According to DFT-r2SCAN, ordered Hg0.5Zn0.5Te [Pm, no. 6] has a mass per unit volume of 6.791 g/cm³, an average nearest-neighbor distance of 2.694 angstrom, an a of 7.362 angstrom, a lattice parameter b of 8.946 angstrom, a lattice constant c of 7.739 angstrom and a conventional unit cell angle β of 90.00 °.
According to DFT-PBEsol, RuFeCoGa [P42/mmc] has a mass per unit volume of 9.713 g/cm³ and an average nearest-neighbor distance of 2.512 angstrom.
At the DFT-r2SCAN level, the Mo-Co compound Mo7Co [Im-3m, no. 229] shows a mass per unit volume of 9.999 g/cm³, an average nearest-neighbor distance of 2.701 angstrom, an a of 6.237 angstrom and an average nearest-neighbor distance at the 8-coordinate Mo site of 2.701 angstrom.
According to DFT-r2SCAN, MnCr4Al [F-43m] has a mass per unit volume of 6.476 g/cm³, an average nearest-neighbor distance of 2.482 angstrom, an a of 6.675 angstrom and an average nearest-neighbor distance at the 16-coordinate Mn site of 2.800 angstrom.
According to DFT-r2SCAN, the Sc-Co-Ga compound ScCo2Ga4 [R-3m, no. 166] has a mass per unit volume of 7.229 g/cm³, an average nearest-neighbor distance of 2.464 angstrom, an a of 4.155 angstrom, a lattice constant c of 20.36 angstrom and an average nearest-neighbor distance at the 11-coordinate Co site of 2.658 angstrom.
At the DFT-PBEsol level, the vanadium telluride V3Te4 [C2/m, no. 12] shows a mass per unit volume of 7.470 g/cm³, an average nearest-neighbor distance of 2.644 angstrom, an a of 14.01 angstrom, a lattice parameter b of 3.562 angstrom, a lattice constant c of 6.572 angstrom and a conventional unit cell angle β of 115.9 °. Measurements on it find a = 14.099, b = 3.715, c = 6.687 Å (single crystal, single-crystal diffraction, on the paper's own axes).
At the DFT-r2SCAN level, the cobalt nickel silicide CoNi2Si3 [P4/mmm, no. 123] shows a mass per unit volume of 6.740 g/cm³, an average nearest-neighbor distance of 2.392 angstrom, an a of 2.784 angstrom, a lattice constant c of 8.280 angstrom and an average first-shell bond length around the Si site of 2.482 angstrom.
At the DFT-r2SCAN level, H2TaNbO6 [R3] shows a mass per unit volume of 6.878 g/cm³, an average nearest-neighbor distance of 1.551 angstrom, an a of 4.652 angstrom, a lattice constant c of 14.37 angstrom and an average nearest-neighbor distance at the 6-coordinate H site of 2.163 angstrom.
According to DFT-r2SCAN, the Fe-Ni compound Fe3Ni2 [P-3m1, no. 164] has a mass per unit volume of 7.398 g/cm³, an average nearest-neighbor distance of 2.365 angstrom, an a of 3.902 angstrom, a lattice constant c of 4.851 angstrom and an average first-shell bond length around the Fe site of 2.559 angstrom.
According to DFT-r2SCAN, the Rh-Ni-Pd compound RhNiPd4 [Amm2, no. 38] has a mass per unit volume of 11.31 g/cm³, an average nearest-neighbor distance of 2.673 angstrom, an a of 4.486 angstrom, a lattice parameter b of 2.734 angstrom, a lattice constant c of 14.06 angstrom and an average nearest-neighbor distance at the 12-coordinate Rh site of 2.745 angstrom.
At the DFT-r2SCAN level, the zirconium platinum germanide ZrPt2Ge3 [I4/mmm, no. 139] shows a mass per unit volume of 10.83 g/cm³, an average nearest-neighbor distance of 2.533 angstrom, an a of 4.124 angstrom, a lattice constant c of 25.22 angstrom and an average first-shell bond length around the Pt site of 2.457 angstrom.
According to DFT-PBEsol, InAlNSb [P21/m, no. 11] has a mass per unit volume of 6.141 g/cm³, an average nearest-neighbor distance of 2.285 angstrom, an a of 3.620 angstrom, a lattice parameter b of 4.099 angstrom, a lattice constant c of 10.27 angstrom and a conventional unit cell angle β of 100.1 °.
According to DFT-r2SCAN, B4P3As [R3m, no. 160] has a mass per unit volume of 3.602 g/cm³, an average nearest-neighbor distance of 1.970 angstrom, an a of 3.252 angstrom, a lattice constant c of 31.87 angstrom and an average nearest-neighbor distance at the 4-coordinate B site of 1.992 angstrom.
At the DFT-r2SCAN level, Cu2CdGeTe4 [C2, no. 5] shows a mass per unit volume of 5.937 g/cm³ and an average nearest-neighbor distance of 2.608 angstrom. Experimentally, Cu2CdGeTe4 (tetragonal, I-42m) has a density of 6.05 g/cm³.
At the DFT-PBEsol level, the Fe-Pd-Ir compound FePd6Ir [P4/mmm, no. 123] (remark: doubtful) shows a mass per unit volume of 12.93 g/cm³, an average nearest-neighbor distance of 2.705 angstrom, an a of 3.857 angstrom, a lattice constant c of 7.652 angstrom and an average nearest-neighbor distance at the 12-coordinate Ir site of 2.733 angstrom.
According to DFT-r2SCAN, Pb3Zn3S4Te2 [P3m1] has a mass per unit volume of 5.779 g/cm³, an average nearest-neighbor distance of 2.595 angstrom, an a of 3.999 angstrom, a lattice constant c of 24.92 angstrom and an average nearest-neighbor distance at the 4-coordinate Pb site of 3.029 angstrom.
At the DFT-PBEsol level, the Mg-Gd-Cd compound Mg2Gd3Cd [Cmmm, no. 65] shows a mass per unit volume of 6.618 g/cm³, an average nearest-neighbor distance of 3.228 angstrom, an a of 5.307 angstrom, a lattice parameter b of 15.93 angstrom, a lattice constant c of 3.755 angstrom and an average nearest-neighbor distance at the 8-coordinate Cd site of 3.227 angstrom.
According to DFT-r2SCAN, the chromium vanadium nitride Cr4VN3 [P63/mmc, no. 194] (remark: doubtful) has a mass per unit volume of 5.929 g/cm³, an average nearest-neighbor distance of 2.129 angstrom, an a of 2.913 angstrom, a lattice constant c of 22.94 angstrom and an average nearest-neighbor distance at the 12-coordinate V site of 2.819 angstrom.
At the DFT-r2SCAN level, Zn2SnGeAs4 [Fmm2, no. 42] shows a mass per unit volume of 5.411 g/cm³ and an average nearest-neighbor distance of 2.470 angstrom.
At the DFT-PBEsol level, the lutetium selenide Lu6Se5 [C2/m, no. 12] shows a mass per unit volume of 9.709 g/cm³, an average nearest-neighbor distance of 2.752 angstrom, an a of 6.728 angstrom, a lattice parameter b of 11.64 angstrom, a lattice constant c of 6.717 angstrom and a conventional unit cell angle β of 110.0 °.
According to DFT-HSE06, the rubidium barium chloride RbBaCl3 [R-3, no. 148] has a mass per unit volume of 2.716 g/cm³, an average nearest-neighbor distance of 3.101 angstrom, an a of 8.061 angstrom, a lattice constant c of 21.45 angstrom and an average nearest-neighbor distance at the 6-coordinate Ba site of 3.071 angstrom.
According to DFT-r2SCAN, Hg2CdSeTe2 [P3m1] has a mass per unit volume of 7.035 g/cm³, an average nearest-neighbor distance of 2.763 angstrom, an a of 4.554 angstrom, a lattice constant c of 11.14 angstrom and an average nearest-neighbor distance at the 4-coordinate Cd site of 2.759 angstrom.
According to DFT-HSE06, B1 AlN (+0.75% uniaxial strain along [001]) has a mass per unit volume of 4.143 g/cm³, an average nearest-neighbor distance of 2.011 angstrom, a minimum distance from Al to its nearest neighbors of 2.011 angstrom, a maximum first-shell Al–neighbour separation r_max of 2.031 angstrom and a mean strain normal to the load axis of -0.204 %. Experimentally, unstrained AlN (phase not stated) has a density of 3.26 g/cm³ (298 K, hexagonal).
According to DFT-PBEsol, the Sc-Co compound ScCo5 [P6/mmm, no. 191] has a mass per unit volume of 7.583 g/cm³, an average nearest-neighbor distance of 2.415 angstrom, an a of 4.684 angstrom, a lattice constant c of 3.914 angstrom and an average nearest-neighbor distance at the 18-coordinate Sc site of 2.936 angstrom.